First-principles data

crystal; space group; case; functional; remark; maximum spin magnetic moment on a single atom [Bohr magnetons]; experiment
ilmenite NiTiO3; R-3; -; AM05; -; 1.486; ordered moment = 2.3 μB (for Ni, neutron diffraction)
HfNbZrTiO8; Pm; -; r2SCAN meta-GGA; -; 0.520; -
Sr₂FeO₃Cl; P4/nmm; -; r2SCAN meta-GGA; not the ground state; 3.613; ordered moment = 3.93 μB (for Fe, at 4 K, by neutron diffraction, on a powder)
hcp Gd; P63/mmc; (0001) surface, 8.5 Å film; RPBE; -; 8.318; -
Hf₃ZrO₈; Pmm2; neutral hafnium vacancy (V_Hf) (site 1 of 2), periodic cell with 24 atoms; DFT (PBEsol); -; 0.588; -
Cs₂ReCl₆; Fm3̄m; -; DFT (PBEsol); -; 2.286; -
CsCrS₂ (112̄0); R3̄m; thickness t = 7.3 Å; DFT (PBE); -; 2.872; -
CrOCl; Pmmn; sheet, 1 layer thick; HSEsol; -; 2.465; -
Cu₂CoO₃ (100); Pmmn; thickness t = 3.8 Å; DFT (PBE); not the ground state; 1.845; -
HfTiO4; P21; neutral Hf vacancy, 24-atom cell; DFT (PBEsol); doubtful; 0.722; -
GeCrTe₃; R3̄; -; r2SCAN meta-GGA; -; 3.300; ordered moment = 3 μB (layered van der Waals crystal, ferromagnetic, single crystal, for Cr, 10 K, magnetization)
ilmenite-type MnNiO₃; -; -; r2SCAN+rVV10; -; 2.423; ordered moment = 2.2 μB (for Mn, neutron diffraction)
Ba₂MnO₃ (001); C2/c; thickness t = 19.0 Å; HSE03; not the ground state; 3.922; -
La₃VO₆; P6̄2m; -; r2SCAN meta-GGA; -; 1.761; -
CuAlCr₄S₈; I4̄m2; -; r2SCAN meta-GGA; -; 2.761; CuAlCr4S8 (orthorhombic distorted breathing pyrochlore, Imm2): ordered moment = 2.2 μB (for Cr, 2 K, powder neutron diffraction)
CoC2N2S2; C2/m; -; HSEsol; -; 0.892; ordered moment = 3.02 μB (for Co, 1.5 K, neutron powder diffraction)